Computed values

crystal & space group & system & observed & theory & remark & result \\
\hline
ZnHgMgS$_{3}$ & #156 & - & - & PET-MAD-S 1.6 (machine-learned potential) & - & formation enthalpy -0.94 eV per atom \\
ZrHf$_{2}$S$_{5}$Se & #156 & - & - & MACE-MPA-0+D3(BJ) (machine-learned potential) & - & bulk modulus 42 GPa \\
PdAg3 & I4/mmm & (100) surface, 6.2 Å film & - & PBE & - & work function φ 4.39 eV \\
NbAlAs$_{2}$Br$_{2}$ & #6 & - & - & PBE+D3(BJ) & - & lowest ω$_{opt}$(Γ) (< 0 if imaginary) 47.87 cm-1 \\
NbWO4 & P-6m2 & neutral Nb vacancy, 24-atom cell & - & r2SCAN & doubtful & density of electronic states g(E) within roughly 0.4 eV on either side of the Fermi level 0.172 states/eV per atom \\
Sr2TiO4 & Immm & neutral Sr vacancy, under -0.75% of biaxial strain in the (100) plane, 35-atom cell, from the pure elements & - & MACE-MPA-0 (machine-learned potential) & - & formation energy E$_{f}$ 7.14 eV \\
Cu$_{5}$Co & #10 & (001) slab, 18.5 Å thick & - & RPBE & - & work function φ 4.68 eV \\
SnGeBi4Se8 & Cm & sheet, 1 layer & - & PBE+D3(BJ) & - & average nearest-neighbor distance ⟨d$_{NN}$⟩ 2.825 Å; height difference Δz between the highest and lowest atoms 10.67 Å; lattice constant a 4.100 Å; cell length b 7.089 Å \\
CuYOTe & #156 & (11$\bar{2}$0) slab, 8.0 Å thick & - & PBE+U & doubtful: it includes the strain energy of another functional's geometry & surface energy σ -0.23 J m-2 \\
AgY$_{2}$KO$_{4}$ & #12 & (010) slab, 8.6 Å thick & - & PBE & - & VBM depth below vacuum 4.29 eV \\
Ga$_{2}$Y & #191 & (11$\bar{2}$0) slab, 8.5 Å thick & - & r2SCAN & doubtful: it includes the strain energy of another functional's geometry & surface energy σ 1.42 J m-2 \\
ordered Hf$_{0.5}$Ti$_{0.5}$N & #187 & (11$\bar{2}$0) slab, 6.1 Å thick & - & PBE & - & density of electronic states g(E) within roughly 0.2 eV on either side of the Fermi level 0.647 states/eV per atom \\
ZrHfGe$_{2}$O$_{8}$ & #82 & point defect Ga$_\text{Ge}$ (site 2 of 2), Ga doping level: 25% & - & PBE0 & - & calculated HOMO-LUMO gap 0.000 eV; total magnetization of the cell 1 Bohr magnetons; largest atomic spin magnetic moment 0.142 Bohr magnetons \\
Al$_{4}$CuRu & #123 & (101) slab, 6.7 Å thick & - & PBE & - & calculated band gap E$_{g}$ 0.00 eV \\
BiSbTe$_{3}$ & #160 & isolated sheet, 3-layer & - & PBEsol+D3 & - & calculated direct gap E$_{g}$,dir 0.313 eV \\
Al$_{3}$ScO$_{6}$ & #146 & neutral point defect V$_\text{Al}$ (site 1 of 3), 40-atom supercell, referenced to the pure elements & - & PBEsol & - & formation energy E$_{f}$ 11.97 eV \\
indium bismuthide & #129 & point defect Pb$_\text{In}$, on 1 of 16 sublattice sites & - & rev-vdW-DF2 & doubtful: it includes the strain energy of another functional's geometry & substitution energy 0.06 eV \\
AlBaGe & #187 & - & band gap 0 eV (a metal, no gap) & r2SCAN & - & calculated band gap E$_{g}$ 0.00 eV \\
Ni$_{3}$PtGe$_{2}$Si$_{2}$ & #38 & - & - & PBE & - & formation enthalpy -0.33 eV per atom \\
CuSn4 & Ccce & (110) surface, 8.3 Å film & - & PBEsol & - & surface energy σ 0.53 J m-2 \\
ordered Al$_{0.25}$In$_{0.75}$N & #215 & - & - & r²SCAN+D3(BJ) & - & VRH shear modulus G 67.70 GPa; Young's modulus E in the Hill approximation 177.8 GPa; elastic tensor component C$_{11}$ 208.6 GPa; elastic tensor component C$_{12}$ 133.6 GPa; elastic tensor component C$_{44}$ 100.5 GPa; polycrystalline Poisson's ratio ν (Hill average) 0.313 \\
Bi1 Ge1 Sb1 Te4 & C2/m, monoclinic & 2D sheet, 1-layer-thick film & - & r²SCAN+rVV10 & - & EA 4.18 eV \\
NbLiS$_{3}$ & #161 & (11$\bar{2}$0) slab, 12.6 Å thick & - & HSE06@PBE & - & calculated band gap E$_{g}$ 1.89 eV \\
Al$_{3}$CoRu$_{2}$ & #65 & neutral point defect V$_\text{Ru}$, simulation box of 24 atoms & - & PBEsol & doubtful & density of electronic states g(E) within roughly 0.4 eV on either side of the Fermi level 0.613 states/eV per atom \\
In$_{4}$P$_{3}$N & #215 & - & - & PBE & - & polycrystalline transverse sound velocity 2.546 km/s; Debye temperature Θ$_{D}$ from the average sound velocity 295.4 K \\
PtGa & P213 & (001) surface, 7.5 Å film & - & PBEsol & - & density of electronic states g(E) within roughly 0.2 eV on either side of the Fermi level 0.359 states/eV per atom \\
ordered Cd$_{0.5}$Mg$_{0.5}$Se & #26 & - & - & PET-OMat-S (machine-learned potential) & - & formation enthalpy -0.94 eV per atom \\
MoTiSi$_{4}$ & #13 & (001) slab, 11.8 Å thick & - & LDA & - & density of electronic states g(E) within roughly 0.2 eV on either side of the Fermi level 0.471 states/eV per atom \\
rutile rhodium dioxide & - & - & - & MACE-MPA-0 (machine-learned potential) & - & V/N 10.9 Å³ per atom \\
Al$_{3}$P$_{2}$As & #156 & (11$\bar{2}$0) slab, 3.9 Å thick & - & PBE+D3(BJ) & - & EA 3.76 eV \\
VSiC2 & P3m1 & (11-20) surface, 4.7 Å film & - & PBEsol & - & work function φ 4.64 eV \\
olivine lithium iron arsenate & #62 & - & - & r2SCAN & not the ground state & largest atomic spin magnetic moment 3.411 Bohr magnetons \\